We ran BLYP on the Sr$_{Ba}$ defect in BaAlBO$_3$F$_2$ (P$\bar{6}$2c) (substitution level 1/6) and found that its computed widest DOS gap near the Fermi level E$_F$ is 6.604 eV and its computed energy gap between occupied and unoccupied states is 6.604 eV. In experiments on undoped BaAlBO3F2 (P-62c), the optical gap is 7.52 eV (UV absorption edge).